DFT results

## LuScSi2 in Amm2
PBEsol results
compression modulus: 105 GPa

## A15 SnTa3, uniaxial strain ε = +3% along [111]
r2SCAN results
calculated band gap: 0.00 eV
expt.: unstrained SnTa3 (A15, Pm-3n): band gap = 0 eV (a metal, no gap)

## Ni3Ru in Pm-3m, #221
r2SCAN results
remark: doubtful
average Fermi velocity: 2.538 10⁵ m/s

## PdTa2O6 in P42/mnm
r2SCAN results
reflectance R at λ = 589 nm: 21.97 %
n(589 nm): 2.506
optical constant k at λ = 589 nm: 0.744
n(193 nm): 1.886
optical constant k at λ = 193 nm: 1.100

## AgCu2Mg4Rh in R-3m, #166
SevenNet-0 (machine-learned potential) results
C44: 17.30 GPa
Poisson's ratio (Voigt–Reuss–Hill average): 0.385
polycrystalline P-wave velocity: 4.295 km/s
vt (polycrystal): 1.861 km/s
Debye characteristic temperature from elastic data: 247.6 K

## MgCuZn2Se4 in I-42m, -2% uniaxial strain along [100]
PBEsol results
remark: doubtful: the average over energy may be far from the value at the Fermi level itself, and can even change the other way
D(E) averaged from about 0.2 eV below to about 0.2 eV above EF: 0.596 states/eV per atom

## MgZn4O5 in Immm, +2% biaxial strain in the (001) plane
HSE06 results
calculated minimum direct energy gap: 2.912 eV
expt.: Zn0.8Mg0.2O (alloy, Fm-3m): smallest direct gap = 4.73 eV (film, abstract says band gap)

## ordered ZrTe0.5Se0.5 in P2_1/m, #11
r2SCAN results
average volume per atom: 22.5 Å^3/atom

## O7TaY3 in Cmcm, #63
PBEsol results
average volume per atom: 13.0 Å^3/atom
expt.: O7TaY3 (C2221): volume = 13.17 Å³/atom (diffraction)

## AgCu5Ni in R3m, #160, biaxially strained by -1% in the (0001) plane
SevenNet-l3i5 (machine-learned potential) results
strain energy per atom: 1.824 meV per atom
average in-plane normal stress (+ tensile, − compressive): -2.335 GPa

## Ga4ScZr in P6/mmm, #191
LAK results
D(E) averaged from about 0.2 eV below to about 0.2 eV above EF: 0.256 states/eV per atom

## BO2SeY in Cmc2_1, #36
SG4 results
average electron effective mass: 1.52 mₑ

## Al5Cu3 in C2/m, #12, at 8 GPa
r2SCAN results
longest Cu bond length in the first coordination shell: 2.734 Å
ΔV/V0: -5.961 %

## Al2Cd2Se3Te2 in P-3m1, #164
HSE06+D3 results
a-axis lattice constant: 4.111 Å
unit-cell edge length c: 16.80 Å
crystal density: 5.204 g/cm^3
⟨dNN⟩: 2.546 Å
shortest Al–X distance (X in the first shell): 2.296 Å
longest Al bond length in the first coordination shell: 2.296 Å

## HfMnPd6 in P4/mmm, #123
PET-OMat-S (machine-learned potential) results
average volume per atom: 15.6 Å^3/atom

## Al3In2NP4 in R3m, #160
PET-MAD-S 1.6 (machine-learned potential) results
enthalpy of formation: -0.47 eV per atom